compound & space group & theory & result & measured \\
\hline
(H3O)2KAl3F12 & R-3m & GW (G0W0 from r2SCAN) & calculated Eg 12.48 eV & - \\
HgPd & Pnma & DFT-r2SCAN & mass per unit volume 13.87 g cm⁻³; energy above the convex hull of competing phases 42 meV/atom; atomization energy per atom 2.46 eV atom⁻¹; DOS(EF) 0.29 per eV per atom & HgPd (potarite, P4/mmm): density = 15.03 g/cm³ (calculated from X-ray cell) \\
CaGa2Se4 & Cccm & r2SCAN+rVV10 & mass per unit volume 4.72 g cm⁻³; energy above the convex hull of competing phases 10 meV/atom; atomization energy per atom 3.89 eV atom⁻¹ & CaGa2Se4 (BaIn2Se4 type, Fddd): density = 4.68 g/cm³ (directly measured density) \\
BiCaRb & P4/nmm & DFT-r2SCAN & total magnetic moment per atom 0.00 μ_B/atom & - \\
NO2Tl & P3121 & DFT-HSE06 & calculated Eg 3.23 eV & - \\
Os2SnZr & Fm-3m & DFT-HSE06 & calculated Eg 1.11 eV & - \\
EuIrAs & I41md & DFT-r2SCAN & maximum local magnetic moment 6.69 μ_B; saturation magnetisation μ_0M_s 0.00 T; abs(P(EF)) 0.0 %; energy gain of the FM state over the most stable alternative spin configuration -1 meV per magnetic atom & - \\
LiAlH4 & I41/a & DFT-PBE & cell volume per atom 8.9 A^3/atom & LiAlH4 (P21/c): volume = 11.47 Å³/atom (diffraction) \\
Sr2Ir2GeAs & P21 & DFT-r2SCAN & cell volume per atom 23.6 A^3/atom & - \\
MnRh2Zn & Fm-3m & DFT-r2SCAN & formation energy per atom -0.46 eV atom⁻¹ & - \\
KPtScSn & F-43m & DFT-r2SCAN & formation energy per atom -0.35 eV atom⁻¹ & - \\
CaO4Tm2 & Fd-3m & r2SCAN+rVV10 & cell volume per atom 14.9 A^3/atom & - \\